{"compound": "Zr2MoAu", "space_group": "P4/mmm", "method": "PET-MAD-S 1.6 (machine-learned potential)", "elastic constant C44 [GPa]": 48.01, "Poisson's ratio (Hill average)": 0.329, "longitudinal speed of sound in a polycrystal [km/s]": 4.200, "transverse speed of sound in a polycrystal [km/s]": 2.119, "elastic Debye temperature [K]": 263.7}
{"compound": "Al4P3As", "space_group": "I-42m, #121", "system": "+2.4% uniaxial strain along [001]", "method": "DFT-r2SCAN", "calculated smallest direct gap [eV]": 1.943}
{"compound": "IrNiSi2", "space_group": "Pmn21", "method": "DFT-HSE06", "remark": "doubtful: it includes the strain energy of another functional's geometry", "formation energy [eV/atom]": -0.7}
{"compound": "YSc2Rh3Ni3In3", "space_group": "Imm2, #44", "method": "SevenNet-l3i5 (machine-learned potential)", "remark": "doubtful", "energy of mixing from ScRhNiIn and YRhNiIn in the F-43m structure [meV/atom]": -4.673}
{"compound": "ZrAlSe", "space_group": "P4/nmm, #129", "system": "on the lattice of ZrGaSe", "method": "DFT (LDA)", "density of states within about 0.2 eV of the Fermi level [states/eV per atom]": 0.496}
{"compound": "CsNO2", "space_group": "Cm, #8", "method": "DFT (LDA)", "remark": "without LO-TO splitting", "highest zone-center phonon frequency [cm-1]": 1322}
{"compound": "Nb2CSb MAX phase", "space_group": "P63/mmc", "method": "DFT-PBEsol", "formation energy [eV/atom]": -0.5}
{"compound": "Mg3InAlS6", "space_group": "R3m", "method": "r2SCAN+D3(BJ)", "density [g/cm³]": 2.837, "mean distance to the nearest neighbour [Å]": 2.413, "lattice constant a [Å]": 3.861, "lattice constant c [Å]": 55.37, "mean distance from the Mg site to its 4 nearest neighbours [Å]": 2.416}
{"compound": "LuPd2Ag", "space_group": "P4/mmm, #123", "system": "on the lattice of ScPd2Ag", "method": "PET-OMat-S (machine-learned potential)", "lowest optical phonon at the zone centre (negative if imaginary) [cm⁻¹]": 113.2}
{"compound": "Ta3NbV2N6", "space_group": "P-6", "method": "DFT-HSE06", "volume [Å³/atom]": 11}
{"compound": "zinc-blende BN", "system": "+1.2% uniaxial strain along [001]", "observed": "unstrained BN (zincblende, F-43m): band gap 6.3 eV (single crystal, indirect, band edge emission)", "method": "DFT-HSE06", "calculated band gap [eV]": 5.7}
{"compound": "Zr4TiGa", "space_group": "P4/mmm, #123", "method": "MACE-MPA-0 (machine-learned potential)", "remark": "doubtful: it relaxed to a cell whose proportions differ from the given one's by over 8%; without LO-TO splitting", "highest zone-center phonon frequency [cm-1]": 175}
{"compound": "Mn2P", "space_group": "P4/nmm, #129", "method": "DFT-r2SCAN", "remark": "not the ground state; doubtful", "shear modulus (Hill average) [GPa]": 70.58, "Young's modulus (Hill average) [GPa]": 182.6, "elastic constant C11 [GPa]": 203.5, "elastic constant C12 [GPa]": 146.7, "elastic constant C13 [GPa]": 77.16, "elastic constant C33 [GPa]": 321.5}
{"compound": "zinc-blende SiGe", "space_group": "F-43m, #216", "system": "+2.4% biaxial strain in the (110) plane", "method": "DFT-HSE06", "volume [Å³/atom]": 22}
{"compound": "InVO4", "space_group": "Cmcm, #63", "method": "r2SCAN+D3(BJ)-ATM", "formation energy [eV/atom]": -2.3}
{"compound": "Ca2Bi2AlBO8", "space_group": "Cm", "method": "DFT (LDA)", "remark": "doubtful: it includes the strain energy of another functional's geometry", "energy of mixing from CaBiBO4 and CaBiAlO4 in the C2/m structure [meV/atom]": 16.68}
{"compound": "cubic BaZrO3", "space_group": "Pm-3m", "system": "+1.5% shear strain between [110] and [001]", "observed": "unstrained BaZrO3 (cubic perovskite, Pm-3m): highest zone-centre phonon 516 cm⁻¹ (single crystal, infrared reflectivity with Kramers-Kronig analysis)", "method": "r2SCAN+D3(BJ)-ATM", "remark": "without LO-TO splitting", "highest zone-center phonon frequency [cm-1]": 508}
{"compound": "TiCrNiAl", "space_group": "F-43m, #216", "system": "+1.2% uniaxial strain along [001]", "method": "DFT-PBEsol", "net magnetic moment [μB/atom]": 0.3}
{"compound": "Al3GaO4", "space_group": "P1", "system": "+2.4% uniaxial strain along [001], other dimensions held", "method": "HSE12", "calculated band gap [eV]": 3.7}
{"compound": "HgZn3Se2Te2", "space_group": "P3m1, #156", "method": "Stillinger-Weber (force field)", "lowest optical phonon at the zone centre (negative if imaginary) [cm⁻¹]": 35.46}
{"compound": "InGa4As5", "space_group": "Imm2", "method": "DFT-r2SCAN", "volume [Å³/atom]": 24}
{"compound": "NiZnTe", "space_group": "F-43m, #216", "method": "DFT-HSE06", "formation energy [eV/atom]": -0.3}
{"compound": "RbSnAs", "space_group": "P3m1, #156", "method": "WC", "formation energy [eV/atom]": -0.4}
{"compound": "C15 ZrCo2", "system": "-1.6% uniaxial strain along [001]", "method": "PBEsol+DMFT", "largest lasting moment of a d shell in the paramagnet [μB]": 0.237, "largest instantaneous moment of a d shell [μB]": 1.479, "mass enhancement of the quasiparticles": 1.417}
{"compound": "TaGaF6", "space_group": "Fm-3m, #225", "method": "SevenNet-l3i5 (machine-learned potential)", "shear modulus (Hill average) [GPa]": 5.56, "Young's modulus (Hill average) [GPa]": 15.81, "elastic constant C11 [GPa]": 62.28, "elastic constant C12 [GPa]": 19.58, "elastic constant C44 [GPa]": 1.17, "Poisson's ratio (Hill average)": 0.422}
{"compound": "Zr2Se3Te", "space_group": "P3m1, #156", "method": "BEEF-vdW", "density of states within about 0.2 eV of the Fermi level [states/eV per atom]": 0.220}
{"compound": "Pt10PbGe", "space_group": "P-1, #2", "method": "DFT-r2SCAN", "density of states within about 0.4 eV of the Fermi level [states/eV per atom]": 0.721}
{"compound": "KTlO2", "space_group": "R-3m, #166", "method": "SevenNet-l3i5 (machine-learned potential)", "lowest optical phonon at the zone centre (negative if imaginary) [cm⁻¹]": 91.90}
{"compound": "AlB2-type YB2", "space_group": "P6/mmm, #191", "observed": "volume 11.98 Å³/atom (diffraction)", "method": "DFT-HSE06", "volume [Å³/atom]": 12}
{"compound": "NaBrCl2", "space_group": "R-3m", "method": "DFT-PBEsol", "formation energy [eV/atom]": -0.9}
{"compound": "fcc Pt", "system": "+2% uniaxial strain along [001]", "method": "PET-OMat-S (machine-learned potential)", "energy relative to the unstrained cell [meV/atom]": 1.751, "uniaxial stress, positive in tension [GPa]": 1.820}
{"compound": "LaAuMn2", "space_group": "R3m", "method": "DFT-PBEsol", "remark": "not the ground state", "formation energy [eV/atom]": 0.2}